Simulation summary

With r²SCAN+rVV10, we obtain for Al2Te2BrCl (Cm) an elastic tensor component C46 of 1.4 GPa. With r²SCAN+rVV10, we obtain for PS2 (P21) an elastic tensor component C44 of 10.1 GPa, an elastic tensor component C55 of 14.6 GPa, an elastic tensor component C66 of 4.7 GPa, an elastic tensor component C15 of -2.7 GPa, an elastic tensor component C25 of -1.5 GPa and an elastic tensor component C35 of 7.0 GPa. Calculations on Co3Pt (I4/mmm) with r²SCAN yield a platinum site moment of 0.38 μB. In the lab, SrSeO4 (P21/c) shows a volume of 14.52 Å³/atom (diffraction). Calculations on SrSeO4 (Cmcm) with r²SCAN yield a V/N of 15.8 Å³ per atom.